Simulation summary

crystal, space group, case, theory, remark, electron affinity χ [eV], lab value
ordered Si₀.₅Ge₀.₅(112̄0) surface, "P3m1, No. 156", "3.9 Å film, hydrogen-capped", DFT-HSE06, -, 2.58, -
monoclinic AlNbO4, C2/m, "(100) surface, 5.8 Å film", DFT-PBEsol, -, 3.89, -
MgIn2HfO6, P-3m1, "(11-20) surface, 3.5 Å film", DFT-PBEsol, -, 4.11, -
GaIn₃Te₂Se₂(100) surface, "C2, No. 5", 12.2 Å film, DFT-HSE06, -, 4.36, -
InCl, Cmcm, "(001) surface, 13.4 Å film", DFT-PBE, -, 3.25, -
α-gallium nitride(101̄0) surface, -, 8.3 Å film, DFT-PBEsol, -, 4.11, "electron affinity = 4.06 eV ((10-10) face, scanning tunnelling spectroscopy in vacuum)"
ordered GaSe₀.₅S₀.₅, "P6₃mc, No. 186", "2D sheet, 4 layers", revPBE+D3(BJ), doubtful, 4.64, -
wurtzite CuCl, P63mc, "(11-20) surface, 3.8 Å film", DFT-PBE, -, 3.23, -
rock-salt lanthanum arsenide(001) surface, -, 9.2 Å film, DFT-r2SCAN, -, 3.64, -
rosiaite-type strontium metaantimonate(101̄1) surface, -, 7.0 Å film, HSE06@PBE, -, 4.03, -
Nb3N5, Cmcm, "(001) surface, 10.3 Å film", PW91, -, 3.76, -
InGaNAs, P3m1, "(11-20) surface, 3.8 Å film", PBE+D3(BJ), -, 3.63, -
α-NaAlO2, R-3m, "(11-20) surface, 4.3 Å film", DFT-r2SCAN, -, 1.96, -
ordered Cd₀.₅Zn₀.₅Te(110) surface, "I4̄2d, No. 122", 11.1 Å film, PBE+D3(BJ), -, 3.61, -
CdGeBr₄Cl₂, -, 2D sheet, DFT-PBEsol, -, 5.23, -
antimony triselenide, "Pnma, No. 62", "2D sheet, 1 layer", r²SCAN+D4, -, 4.29, Sb2Se3 (Pnma): electron affinity = 4.15 eV